According to DFT-PBE, BaTiO3 in Pm-3m (on the lattice of PbTiO3) has a CBM effective mass of 0.59 mₑ. Experiment gives unstrained BaTiO3 (phase not stated) an electron mass of 10 m_e (smallest effective mass, slightly oxygen-deficient).
According to DFT-r2SCAN, HfSnO₄ in #115 (external pressure of 3 GPa) has an average volume per atom of 11.1 A^3/atom.
According to DFT-PBEsol, HfSiO₄ (hafnium silicate) in #69 (-2.4% [010] uniaxial strain) has an average volume per atom of 23.4 A^3/atom. Experiment gives unstrained HfSiO4 (I41/amd) a volume of 10.73 Å³/atom (diffraction).
At the optB88-vdW level, TiNbC₂ in #123 shows a DOS within ~0.2 eV of EF of 0.322 states/eV per atom and an average band velocity magnitude at EF of 6.336 10⁵ m/s.
At the DFT-PBEsol level, CuPt-ordered InGaP₂ in #160 (biaxial ε∥ = +1.5%, (0001) plane) shows a lowest zone-center optical phonon frequency (negative if imaginary) of 62.85 cm^-1.
According to rVV10, LuBaPI₂ in #187 (external pressure of 6 GPa) has a calculated direct gap Eg,dir of 0.433 eV.
According to PET-OMat-S (machine-learned potential), Ge₉Si in #44 has a Voigt–Reuss–Hill shear modulus of 44.35 GPa and a Young's modulus (Voigt–Reuss–Hill average) of 106.0 GPa.
At the CHGNet 0.3.0 (machine-learned potential) level, Hg₂Zn₂SeSTe₂ in #156 (+1.5% [0001] uniaxial strain) shows an average volume per atom of 29.4 A^3/atom.
According to r2SCAN+rVV10, an ultrathin sheet of VSeTe (+3% uniaxial strain along the shortest lattice vector, other dimensions fixed) has a CBM effective mass of 0.78 mₑ.
At the DFT-PBE level, CrWB₂ in #38 (remark: doubtful: it includes the strain energy of another functional's geometry) shows a formation energy of -0.44 eV atom⁻¹.
According to WC, B1 zinc telluride has a DOS within ~0.2 eV of EF of 0.446 states/eV per atom and an average band velocity magnitude at EF of 6.497 10⁵ m/s.
According to r2SCAN+D3(BJ), Mo2SSe2Te in Cm has a CBM effective mass of 0.62 mₑ.
At the PET-OMat-S (machine-learned potential) level, ZnO (zinc oxide) shows a lowest zone-center optical phonon frequency (negative if imaginary) of 96.65 cm^-1.
According to WC, Ge3Si3N8 in Pm has an average volume per atom of 11.6 A^3/atom.
According to r2SCAN+rVV10, BN (boron nitride) in #187 has an average volume per atom of 8.7 A^3/atom. In experiments on BN (F-43m), the volume is 5.91 Å³/atom (diffraction).
At the DFT-PBEsol level, CdCoO₃ in #123 (external pressure of 8 GPa) shows a DOS within ~0.2 eV of EF of 0.632 states/eV per atom, an electron spin polarization in an energy window around EF of -75.02 % and a largest single-site spin moment (m_max) of 1.632 Bohr magnetons.
At the AM05 level, NaNiO₂ (sodium nickel oxide) in #14 (biaxial ε∥ = +3%, (001) plane) shows a net magnetic moment μ of 0.25 μB/atom.
At the GFN1-xTB (tight binding) level, In6N5P in Cm shows a bulk modulus B0 of 72 GPa.
At the DFT-HSE06 level, Cs₂AgCoF₆ in #225 shows a largest single-site spin moment (m_max) of 3.251 Bohr magnetons.
At the SCAN level, Li₂InSb in #123 (biaxial ε∥ = +2.4%, (001) plane) (remark: doubtful: the k-mesh, or the interpolation on it, may be too coarse) shows an E_strained − E_unstrained of 3.366 meV per atom and a half-trace of the in-plane stress tensor (compression negative) of 1.432 GPa.
At the DFT-PBEsol level, In6Se7 in P21/m (-1.5% biaxial strain in the (100) plane) shows an average volume per atom of 24.9 A^3/atom. Measurements on unstrained In6Se7 (P21) find a volume of 25.55 Å³/atom (diffraction).
According to SevenNet-0 (machine-learned potential), TaAl in #123 has a lowest zone-center optical phonon frequency (negative if imaginary) of 244.8 cm^-1.
At the DFT-PBE level, PtPd₂GaAl₂ in #65 shows a mass per unit volume of 9.951 g/cm3, an avg. NN distance rNN of 2.650 angstrom, a unit-cell parameter a of 4.371 angstrom, a unit-cell edge length b of 13.08 angstrom, a lattice parameter c of 3.104 angstrom and a ⟨dNN⟩ (Pd site, 14-fold coordination) of 2.851 angstrom.
At the DFT (LDA) level, MoGeSi in #107 (+2.4% biaxial strain in (001), no Poisson relaxation) shows an E_strained − E_unstrained of 23.06 meV per atom and a half-trace of the in-plane stress tensor (compression negative) of 10.76 GPa.
At the DFT-PBEsol level, Ag2HgBi in F-43m shows a mass per unit volume of 12.03 g/cm3, an avg. NN distance rNN of 3.037 angstrom, a unit-cell parameter a of 7.015 angstrom and a ⟨dNN⟩ (Bi site, 8-fold coordination) of 3.037 angstrom.
According to GFN1-xTB (tight binding), HfSi₃C₄ in #156 has a CBM effective mass of 3.69 mₑ.
According to DFT-PBEsol, ZrHfO₄ in #166 has a mass per unit volume of 8.604 g/cm3, an avg. NN distance rNN of 2.185 angstrom, a unit-cell parameter a of 3.571 angstrom, a lattice parameter c of 17.50 angstrom and a ⟨dNN⟩ (Hf site, 8-fold coordination) of 2.185 angstrom.
According to DFT-PBEsol, L11 CuNi has an average band velocity magnitude at EF of 3.503 10⁵ m/s and a largest single-site spin moment (m_max) of 0.094 Bohr magnetons.
According to DFT-PBE, TiAl₄ in #166 (at the lattice parameters of CoAl₄) has an avg. NN distance rNN of 2.684 angstrom and a ⟨dNN⟩ (Ti site, 6-fold coordination) of 2.701 angstrom.
At the PET-OMAD-S (machine-learned potential) level, Pt2Mo-type VNi₂ (+3% [100] uniaxial strain) shows an average volume per atom of 11.1 A^3/atom. When unstrained VNi2 (Immm) is measured, the volume is 11.57 Å³/atom (diffraction).
According to DFT-PBEsol, ErNbO₂ in #166 has a DOS within ~0.2 eV of EF of 1.727 states/eV per atom, an average band velocity magnitude at EF of 1.313 10⁵ m/s, an electron spin polarization in an energy window around EF of -75.53 % and a largest single-site spin moment (m_max) of 2.342 Bohr magnetons.
At the CHGNet 0.3.0 (machine-learned potential) level, Pb₄SeTe₃ in #166 (biaxial ε∥ = +2.4%, (0001) plane) shows an average volume per atom of 34.4 A^3/atom.